First-principles data

Formula & Space group & System & Method & Result & experiment \\
\hline
tau-Al3Co20B6 & - & - & optB88-vdW & density of states within about 0.4 eV of the Fermi level 1.102 states/eV per atom; spin polarisation near the Fermi level -40.05 %; largest spin moment on one atom 1.102 μB & ordered moment = 0.6 μB (for Co, thermomagnetic measurement) \\
SrRu2SiP & I4mm & Co substituting for Ru, 1 in 10 & HSEsol & density of states within about 0.4 eV of the Fermi level 0.295 states/eV per atom & - \\
GaTi3CN & P-3m1 & point defect v(Ti)⁰ (next to 6 N), 48-atom supercell & HSE06 & density of states within about 0.4 eV of the Fermi level 0.273 states/eV per atom & - \\
Ga2Y5Ge2 & Cm & - & r2SCAN & density of states within about 0.4 eV of the Fermi level 0.642 states/eV per atom; energy of mixing from Y5Ga4 and Y5Ge4 in the C2/m structure -22.86 meV/atom & - \\